Crystal & Space group & System & experimental value & Method & Remark & Result \\
\hline
tetragonal Sr$_{2}$Ca$_{2}$Sb$_{2}$O & I4/mmm, tetragonal & - & - & r²SCAN+rVV10 & - & bulk modulus K 51 GPa \\
orthorhombic GdPdZn$_{2}$(001) surface & Cmcm, orthorhombic & - & - & r²SCAN & - & electron work function 4.09 eV \\
orthorhombic Cu$_{3}$SiO$_{4}$ & Cmme, orthorhombic & - & - & r²SCAN & - & maximum on-site magnetic moment 0.61 μB; magnetic polarization J 0.00 T; energy of the lowest non-ferromagnetic order relative to the ferromagnetic state -28 meV per magnetic atom \\
tetragonal Ti$_{2}$SnO$_{6}$ & P4$_{2}$/mnm, tetragonal & - & - & r²SCAN, harmonic & - & r2SCAN wavenumber of the lowest Γ-point optical phonon (negative when imaginary) -63 cm-1; highest zone-centre mode frequency from r²SCAN, neglecting LO–TO splitting 793 cm-1; lowest wavenumber of the cell-doubling phonons calculated with r2SCAN (negative if imaginary) -67 cm-1; most negative vibrational frequency with the r2SCAN meta-GGA (0 if all frequencies are real) -67 cm-1; highest frequency in the r²SCAN phonon dispersion 798 cm-1 \\
wolframite-type MgWO$_{4}$ & P2/c, monoclinic & - & - & r²SCAN+U & - & shear modulus μ 70 GPa; E 182 GPa \\
clinobarylite (BaBe$_{2}$Si$_{2}$O$_{7}$) & - & - & volume 11.17 Å³/atom (diffraction) & r²SCAN & - & atomic volume 11.2 A^3/atom \\
tetragonal CdZnTe$_{2}$(110) surface & I$\bar{4}$2d, tetragonal & - & - & r²SCAN+rVV10 & - & ionisation energy 5.48 eV \\
ZnInAsSe & P-4m2 & (001) surface & - & r²SCAN+rVV10 & - & ionisation energy 4.75 eV \\
monoclinic LiIrF$_{5}$ & C2/c, monoclinic & - & - & HSE & - & calculated E$_{gap}$ 2.31 eV \\
orthorhombic Rb$_{6}$Au$_{2}$Se(112) surface & Immm, orthorhombic & - & - & r²SCAN+rVV10 & perhaps lowered by a distortion & surface energy 0.22 J/m² \\
monoclinic K$_{2}$Ag$_{2}$SnSe$_{4}$ & P2/c, monoclinic & - & - & r²SCAN+rVV10 & - & shear modulus μ 11 GPa; E 30 GPa \\
orthorhombic Y$_{3}$NiSn$_{2}$ & Pnma, orthorhombic & - & - & r²SCAN & - & atomic volume 25.5 A^3/atom \\